ScIn2AlN4 (P-42m) by DFT-r2SCAN (remark: doubtful) => direction-averaged hole mass m$_{h}$ (harmonic mean) 1.491 m_0
rocksalt RbCl (Fm-3m) by GW (G0W0 from LDA) => calculated smallest direct gap 7.748 eV; vs experimental value: band gap 8.5 eV
greenockite (CdS), +2.4% uniaxial deformation along [0001] by GW (G0W0 from PBE) => calculated VBM–CBM gap 2.13 eV; vs experimental value: unstrained CdS (P63mc): band gap 2.42 eV (bulk)
SnZrPb$_{2}$O$_{6}$ (Pmm2) by DFT-PBE => average volume per atom 14.6 Å³/atom
hexagonal TiB$_{2}$ by DFT-PBE => heat of formation -1.06 eV atom⁻¹; vs experimental value: formation enthalpy -70 kcal/mol, or -1.01 eV/atom (298 K)
BiSnSbSe$_{4}$ (R3m) by optB86b-vdW (remark: doubtful: the gap is so narrow that the bands may be crossed or inverted) => calculated smallest direct gap 0.109 eV
Pb3SnNb2O9 (P-3m1) by SevenNet-l3i5 (machine-learned potential) (remark: without LO-TO splitting) => highest phonon wavenumber at q = 0 (without LO–TO splitting) 745 cm^-1
CdFeOS (R3m), -1% uniaxial strain along [0001] by DFT-PBEsol => magnetic moment 0.94 μB per atom